DFT results

[RPBE] Zn4TeSe3 in P-43m (remark: doubtful: it includes the strain energy of another functional's geometry): energy of formation = -0.6 eV/atom
[LDA] intermetallic Ag2Cu3NiSn2 in Amm2 (remark: doubtful: it includes the strain energy of another functional's geometry): energy of formation = 0.1 eV/atom
[MACE-MPA-0 (machine-learned potential)] indium gallium nitride InGaN2 in Cm: energy of formation = -0.2 eV/atom
[PBE] TiW2TaSi4 in Pmm2: energy of formation = -0.2 eV/atom
[PBE] RbKLa2Mg4O8 in I4/mmm (remark: doubtful: it includes the strain energy of another functional's geometry): energy of formation = -2.2 eV/atom
[PBE] GaAlAsSb in P3m1 (remark: doubtful: it includes the strain energy of another functional's geometry): energy of formation = -0.2 eV/atom
[PBE] In4Sb3As in P-43m: energy of formation = -0.1 eV/atom
[r²SCAN] Ga6Sb4AsP in Cm: energy of formation = -0.3 eV/atom
[PBE] ytterbium bismuth antimonide YbBiSb in Amm2: energy of formation = -0.6 eV/atom
[r²SCAN] SnGeSb2SeTe4 in Cm: energy of formation = -0.1 eV/atom
[LDA] scandium gallium nitride ScGaN2 in R-3m: energy of formation = -1.3 eV/atom
[MACE-MPA-0 (machine-learned potential)] B2 IrAl in Pm-3m: energy of formation = -1.0 eV/atom; vs observed: formation enthalpy -185.5 kJ/mol (powder, direct synthesis calorimetry)
[PBEsol] copper nickel zinc sulfide CuNiZn2S8 in P-1: energy of formation = -0.3 eV/atom
[vdW-DF2] rock-salt ScN in Fm-3m (remark: doubtful: it includes the strain energy of another functional's geometry): energy of formation = -2.2 eV/atom; vs observed: formation enthalpy -75 kcal/mol (298 K)
[PBE+D3] InGa2Al2As5 in Cm (remark: doubtful: it includes the strain energy of another functional's geometry): energy of formation = -0.4 eV/atom
[PET-OMAD-S (machine-learned potential)] magnesium zinc sulfide Mg3ZnS4 in R-3m: energy of formation = -1.3 eV/atom
[PET-MAD-S 1.6+D3(BJ) (machine-learned potential)] Hf3TiS8 in P2/m, sheet, 1 layer: energy of formation = -1.7 eV/atom
[PBEsol] magnesium zinc oxide MgZnO2 in Pmn21: energy of formation = -2.0 eV/atom
[RPBE+D3] intermetallic SrCaSn in Pnma (remark: doubtful: it includes the strain energy of another functional's geometry): energy of formation = -0.6 eV/atom
[LDA] magnesium copper zinc oxide Mg2CuZnO4 in Pmmm: energy of formation = -2.0 eV/atom
[PBEsol] Ag2ZnSiO4 in Pc: energy of formation = -1.5 eV/atom
[r2SCAN+rVV10] CdI2-type PtSe2 (remark: doubtful: it includes the strain energy of another functional's geometry): energy of formation = -0.4 eV/atom
[PET-OMat-S (machine-learned potential)] Li2MnCoAs2 in P-4m2: energy of formation = -0.5 eV/atom
[MACE-MPA-0 (machine-learned potential)] Pb3HgSeTe3 in Amm2: energy of formation = -0.4 eV/atom